{"compound": "Sb2O5", "space_group": "P2_1/c", "system": "P = 10 GPa", "method": "r2SCAN meta-GGA", "atomic volume [A^3/atom]": 10.8, "measured": "Sb2O5 (C2/c) at ambient pressure: volume = 11.37 Å³/atom (diffraction)"}
{"compound": "ordered Mg0.5Cd0.5Se", "space_group": "P6_3mc", "method": "DFT (PBE)", "calculated minimum direct band gap [eV]": 1.260}
{"compound": "AgHgPd2", "space_group": "C2/m", "system": "(010) plane strained biaxially by -1%", "method": "DFT (PBE)", "atomic volume [A^3/atom]": 17.2}
{"compound": "MnNaF3", "space_group": "Pm-3m", "method": "LDA+U", "maximum local spin moment [μ_B]": 4.597}